First-principles data

Formula; Space group; Functional; Bulk modulus B [GPa]; observed
fcc titanium; -; EAM (force field); 105; Ti (phase not stated): bulk modulus = 109.4 GPa (100 K, isothermal)
HfVCN; P3m1; SevenNet-l3i5 (machine-learned potential); 291; -
rutile tin(IV) oxide; -; DFT-PBE; 171; bulk modulus = 218 GPa (rutile, K' assumed 7)
body-centered cubic elemental tantalum; -; r2SCAN+rVV10; 207; bulk modulus = 197.8 GPa (polycrystal, ultrasonic interferometry with X-ray diffraction to 12 GPa)